| formula | space group | case | method | cell volume per atom [Å3/atom] | observed |
|---|---|---|---|---|---|
| η2-AlCu | - | +2% biaxial strain parallel to (001) | PET-OMAD-S (machine-learned potential) | 14 | unstrained AlCu (C2/m): volume 14.03 Å³/atom (diffraction) |
| ordered Mg0.5Zn0.5Te | Cm, monoclinic | - | PET-OMat-S (machine-learned potential) | 32 | - |